DFT results

At the PBE level, NbTa4C5 (I4/mmm) shows a near-Fermi-level density of states (DOS, window half-width ≈ 0.2 eV) of 0.325 states/eV per atom.

According to MS2, a two-dimensional crystal of MoTaSe4 has a vacuum work function of 5.59 eV.

According to PET-OMat-S (machine-learned potential), rock-salt SnTe (Fm-3m) has a mean atomic volume of 32.8 Å3/atom. In the lab, SnTe (Fm-3m) shows a volume of 31.45 Å³/atom (diffraction).

According to PET-OMAD-S (machine-learned potential), wurtzite CdTe (P63mc) has a compression modulus of 40 GPa. In experiments on CdTe (4-coordinated), the bulk modulus is 42 GPa.

At the CHGNet 0.3.0 (machine-learned potential) level, CoNi2Al3 (P4/mmm) (+1% biaxial strain in the (001) plane) shows a mean atomic volume of 11.9 Å3/atom.

At the SevenNet-0 (machine-learned potential) level, CrMo5N6 (C2/m) (-3% biaxial (001) strain at constant perpendicular cell length) shows an E(ε) − E(0) of 42.35 meV atom⁻¹ and an avg. in-plane stress (+ = tension) of -23.96 GPa.

According to PBEsol, a two-dimensional crystal of HfNI (strained +1% along both in-plane axes) has an E_vac − E_CBM of 4.13 eV.

According to PBE, SiSn (P63mc) has an E_f of 0.17 eV/atom.

According to PET-OMAD-S (machine-learned potential), Mg2Al5 (I4/mmm) (-1.2% uniaxial strain along [110]) has an E(ε) − E(0) of 0.586 meV atom⁻¹ and a uniaxial stress (tension positive) of -0.896 GPa.

At the PET-OMat-S (machine-learned potential) level, Nb2TaPO10 (Pm) shows a min. optical phonon freq. at Γ (imag. as negative) of -288.6 cm-1.

At the SevenNet-0 (machine-learned potential) level, IrPt2PdSi4 (Pm) (remark: without LO-TO splitting) shows a maximum zone-center phonon frequency (no LO-TO splitting) of 339 cm-1.

At the LDA level, WC3O8 (C2) (remark: without LO-TO splitting) shows a maximum zone-center phonon frequency (no LO-TO splitting) of 1286 cm-1.

According to PET-MAD-S 1.6 (machine-learned potential), Ge3Si5 (R3m) has an E_f of 0.00 eV/atom.

According to PBEsol, CdBa4O5 (I4/mmm) has a calculated band gap Eg of 1.71 eV.

According to PBEsol, Ge3Si2C3 (P3m1) has a near-Fermi-level density of states (DOS, window half-width ≈ 0.2 eV) of 0.266 states/eV per atom.

At the PBE level, PtPdIn2 (C2/m) (on the lattice of PtPdCd2) shows a mean nearest-neighbour distance of 2.837 angstrom and a mean distance between the indium site and the 12 closest atoms of 2.937 angstrom.

At the CHGNet 0.3.0 (machine-learned potential) level, Fe3Au3O8 (R32) (-1% biaxial strain in the (0001) plane) shows an E(ε) − E(0) of 0.637 meV atom⁻¹ and an avg. in-plane stress (+ = tension) of -0.766 GPa.

According to PBEsol, TiCo2NiSi2 (Pmc21) (+3% uniaxial strain along [100], other dimensions held) has a calculated band gap Eg of 0.00 eV.

According to PBEsol, GeZrO3 (Pm-3m) has a compression modulus of 171 GPa.

According to PBE+D4, MgZnO2 (R3m) has an E_f of -2.03 eV/atom.

At the PBEsol level, a sheet of FeBr2 shows an E_f of -0.54 eV/atom.

According to SevenNet-0+D3(BJ) (machine-learned potential), GaInSeTe (R3m) has a min. optical phonon freq. at Γ (imag. as negative) of 25.25 cm-1.

According to PBE, TaNb3P4 (Pmm2) (remark: doubtful) has a polycrystalline shear modulus in the Voigt-Reuss-Hill approximation of 93.50 GPa, an isotropic Young's modulus in the Voigt–Reuss–Hill (VRH) scheme of 241.3 GPa, an isotropic Poisson ratio (VRH) of 0.290, a polycrystalline longitudinal sound velocity of 6.462 km/s, a transverse sound velocity vt of the polycrystalline aggregate of 3.513 km/s and a Debye characteristic temperature from elastic data of 463.2 K.

According to MS2, cubic GeTe (Fm-3m) has a mean atomic volume of 25.4 Å3/atom. Measurements on GeTe (Fm-3m) find a volume of 26.81 Å³/atom (diffraction).